| compound | symmetry | system | observed | theory | remark | result |
|---|---|---|---|---|---|---|
| cubic inverse perovskite Ca₃GeO | - | +3% biaxial strain in the (001) plane, other dimensions held | unstrained Ca3GeO (Imma): band gap = 0.8 eV (powder, diffuse reflectance) | HSE12s | - | theoretical minimum direct energy gap 0.345 eV |
| Ta-Mo compound Ta₄Mo₃ | I4/mmm | -1% uniaxial strain along [100] | - | r²SCAN | - | mean density of states in a window of roughly ±0.2 eV centred on E_F 0.823 states/eV per atom; strain energy 1.092 meV atom⁻¹; uniaxial stress σ (positive in tension) -2.277 GPa |
| tungsten arsenide (WAs₂) | Cmc2₁ | - | - | HSE | doubtful: it includes the strain energy of another functional's geometry | ΔE_f -0.08 eV/atom |
| Cu₃AsS₄ | P4̄3m | +1% uniaxial strain along [001] | unstrained Cu3AsS4 (phase not stated): band gap = 1.24 eV (298 K) | AM05 | - | theoretical energy band gap 0.00 eV |
| ordered BaAg₂In₁.₅Ga₀.₅ | P4̄m2 | - | - | GGA-PBEsol | - | calculated density 7.375 g/cm^3; avg. NN distance r_NN 2.932 angstrom; unit-cell edge length a 4.735 angstrom; cell length c 11.25 angstrom; average distance from the Ag site to the atoms in its nearest-neighbour shell 2.764 angstrom |
| Nb-Co compound NbCo₂ | P6₃/mmc | -0.5% uniaxial strain along [0001] | - | HSE | - | total magnetic moment per atom 1.59 μB per atom |
| PbAgSeF | P4/nmm | - | - | TASK | - | theoretical minimum direct energy gap 2.486 eV |
| V-Ru-Co compound V₆RuCo | Pm3̄ | -0.5% uniaxial strain along [001] | - | PET-OMat-S (machine-learned potential) | - | strain energy 0.332 meV atom⁻¹; uniaxial stress σ (positive in tension) -1.618 GPa |